* NaInGeO₄ in I4̄: DFT (r2SCAN) (remark: without LO-TO splitting) highest optical phonon frequency at Γ 802 cm-1
* SrZnSi₃ in I4mm: hybrid DFT (HSE06) (remark: without LO-TO splitting) highest optical phonon frequency at Γ 363 cm-1
* FrCs₃Br₄ in Cmmm, -1.5% biaxial strain parallel to (010): DFT-PBEsol (remark: without LO-TO splitting) highest optical phonon frequency at Γ 88 cm-1
* rock salt CdS in Fm3̄m, (110)-plane biaxial strain: +1%, cell clamped out of plane: DFT (LDA) (remark: without LO-TO splitting) highest optical phonon frequency at Γ 137 cm-1 [experiment: CdS (F-43m): highest zone-centre phonon 246 cm⁻¹ (film, 4.1 nm, 100 K, in situ resonant Raman)]
* Ga3SiCN3 in Pm: DFT-PBEsol (remark: without LO-TO splitting) highest optical phonon frequency at Γ 792 cm-1
* RuAl₇ in P4/mmm: DFT (r2SCAN) (remark: without LO-TO splitting) highest optical phonon frequency at Γ 367 cm-1
* Sc₄GaN₅ in Immm: DFT-PBEsol (remark: without LO-TO splitting) highest optical phonon frequency at Γ 659 cm-1
* open-framework Si (Si24), +2.25% [010]/[001] shear strain: hybrid DFT (HSE06) (remark: without LO-TO splitting) highest optical phonon frequency at Γ 544 cm-1 [experiment: unstrained Si (Fd-3m): highest zone-centre phonon 520.9 cm⁻¹ (Raman)]